Simulation summary

crystal & symmetry & system & measured & functional & mean atomic volume [Å³/atom] \\
\hline
UB12 & Fm-3m & - & volume 8.01 Å³/atom (diffraction) & DFT-r2SCAN & 7.9 \\
LiMgFeV$_2$O$_8$ & Cm, no. 8 & - & - & r2SCAN+U & 11.3 \\
KCrMo$_2$O$_8$ & P$\bar{3}$m1, no. 164 & - & - & DFT-r2SCAN & 16.1 \\
thulium sesquitelluride (Tm$_2$Te$_3$) & R$\bar{3}$m, no. 166 & no spin & - & r2SCAN+rVV10 & 33.1 \\
RbAuSi$_4$As$_4$ & P2/m, no. 10 & - & - & r2SCAN+rVV10 & 24.8 \\
CrF2 & P21/c & - & - & r2SCAN+U+rVV10 & 12.3 \\
Bi$_2$NBr$_2$F & Pm, no. 6 & - & - & r2SCAN+rVV10 & 21.7 \\
CaBe$_2$GeSi & I4mm, no. 107 & no spin & - & DFT-r2SCAN & 15.5 \\